DFT results

At the r2SCAN+D3(BJ)-ATM level, Mg3TiAg4 in P4/mmm shows a cell volume per atom of 18 Å³/atom.
At the PBEsol level, MoCu2Al in Cmmm shows a cell volume per atom of 13 Å³/atom.
According to PBEsol, β-Ga2O3 has a cell volume per atom of 11 Å³/atom. As measured, it has a volume of 10.44 Å³/atom (273 K, diffraction).
At the DSH level, HgP2 in Pna21 shows a calculated smallest direct gap of 2.012 eV.
According to rMS-RPBEl, alpha-B in R-3m (-1.5% [11-20] uniaxial strain) has a cell volume per atom of 7 Å³/atom. Experiment gives unstrained B (R-3m) a volume of 7.32 Å³/atom (diffraction).
At the r²SCAN level, zircon LuVO4 shows a D_calc of 6.248 g/cm3, a mean nearest-neighbour distance of 1.800 Å, a cell length a of 7.033 Å, a c of 6.230 Å and a mean Lu-site bond distance (CN = 8) of 2.331 Å. Experimentally, it has a density of 6.266 g/cm³ (zircon-type, single crystal, 296 K, X-ray density, single-crystal X-ray diffraction) and a = 7.024, c = 6.232 Å (zircon type).
According to PBEsol, Rb2PbCd2Se4 in C2/m (+1% uniaxial strain along [010]) has a lowest Γ-point phonon frequency excluding acoustic modes (imaginary reported as negative) of 35.36 cm⁻¹, a ⟨ε_∞⟩ of 6.513 and a n_∞ (orientational average) of 2.552.
At the optB88-vdW level, LaGa2 in Fd-3m shows an E_form of -0.6 eV atom⁻¹. Measurements on LaGa2 (P6/mmm) find a formation enthalpy of -207 kJ/mol (298.15 K, liquid gallium solution calorimetry).
At the r²SCAN level, Sc4Ag4AlGa3 in Imm2 shows an E_form of -0.5 eV atom⁻¹.
According to r²SCAN, Ti2IrSi3 in P4/mmm has an E_form of -0.5 eV atom⁻¹.
At the HSE06 level, MgCdSi2P4 in I-4 (under biaxial strain of -1.2% in the (001) plane) shows an ε_zz (z normal to the (001) plane) of 1.551 %.
According to r²SCAN, Sc2InSe in R-3m has a cell volume per atom of 22 Å³/atom.
According to HSE06+D3(BJ), AuGaSSe in R3m has a cell volume per atom of 23 Å³/atom.
At the PBEsol level, ErFe2Si2 in I4/mmm (under biaxial strain of -2% in the (001) plane) (remark: doubtful) shows an electronic DOS in a window of about ±0.2 eV centered on the Fermi energy of 2.084 states/eV per atom and an energy relative to the unstrained structure of -13.48 meV/atom.
At the PBEsol level, LaTe2 in C2/m (+1.5% [100] uniaxial strain) (remark: doubtful) shows a ⟨ε_∞⟩ of 14.25 and a n_∞ (orientational average) of 3.775.
At the PBEsol level, Ti4NbCo5 in P4/mmm (at 4.5 GPa) shows a cell volume per atom of 13 Å³/atom.
At the CAM-B3LYP level, CaVZnF6 in P312 ((0001) in-plane biaxial strain of +3.6%, no out-of-plane cell relaxation) shows a largest local magnetic moment (spin contribution) of 2.483 μB, an energy relative to the unstrained structure of 20.37 meV/atom and an average of the two in-plane principal stresses (tension taken as positive) of 6.319 GPa.
At the PBEsol+SOC level, Ni7Cu in Fm-3m (lattice parameters set to Ni7Ag values) shows a net spin moment of 0.5 μ_B/atom.
At the optB88-vdW level, CdSe in Fm-3m (under biaxial strain of +1% in the (001) plane) shows a cell volume per atom of 24 Å³/atom. Experimentally, unstrained CdSe (P63mc) has a volume of 28.05 Å³/atom (diffraction).
According to PBEsol, HgCd2S2Se in Imm2 has a Debye temperature from elastic constants of 185.0 K.
According to PBEsol, Sr3VAsO8 in R3m has an E_form of -2.6 eV atom⁻¹.
At the PBEsol level, CaPt3Cu2 in P6/mmm shows an E_form of -0.5 eV atom⁻¹.
According to PBEsol, NiPdAu2In8 in I4/mmm (lattice parameters set to NiPdAu2Sn8 values) (remark: without LO-TO splitting) has a highest-frequency Γ mode without LO–TO splitting of 161 cm⁻¹.
At the r²SCAN level, Hf3VAl2C2 in P3m1 shows a D_calc of 8.987 g/cm3, a mean nearest-neighbour distance of 2.364 Å, a cell length a of 3.180 Å, a c of 14.02 Å and a mean Hf-site bond distance (CN = 3) of 2.240 Å.